At the r²SCAN+rVV10 level, Pb7HgTe8 (Pmmm) shows a calculated E_g of 0.25 eV.

According to r²SCANh, CaMgO2 (No. 166) ((0001) in-plane biaxial strain of -0.8%) has a calculated E_g of 5.90 eV.

At the HSE06+D3(BJ) level, SnTeHBr (No. 160) shows a calculated E_g of 0.00 eV.

According to hybrid DFT (HSE06), ordered Al0.5Ga0.5N (No. 156) (1/1 SL) has a calculated E_g of 4.21 eV.

According to DFT (r2SCAN), ordered GaAs0.75Sb0.25 (No. 160) has a calculated E_g of 0.00 eV. In the lab, GaAs0.75Sb0.25 (alloy, F-43m) shows a band gap of 1.08 eV (film, 300 K, photoemission).

At the DFT (r2SCAN) level, Ga2CoS4 (No. 82) shows a calculated E_g of 1.43 eV.

According to hybrid DFT (HSE06), Zn3S2Se (No. 115) has a calculated E_g of 2.87 eV.

According to AM05, Al2Co2LaB (No. 123) has a calculated E_g of 0.00 eV.

At the DFT-PBEsol level, Cs2MgH4 (I4/mmm) (+1.2% biaxial strain in the (100) plane) shows a calculated E_g of 2.83 eV.

According to SCAN, tetragonal β-Bi2O3 has a calculated E_g of 1.88 eV. Experiment gives Bi2O3 (P-421c) an optical gap of 2.27 eV (from a Tauc plot for an indirect gap, at an unstated temperature, by diffuse reflectance, on a powder).

At the evGW0@r²SCAN level, HfSSe (No. 156) (at 4 GPa) shows a calculated E_g of 1.00 eV.

According to B3LYP, BeMg3N2O (No. 123) has a calculated E_g of 2.94 eV.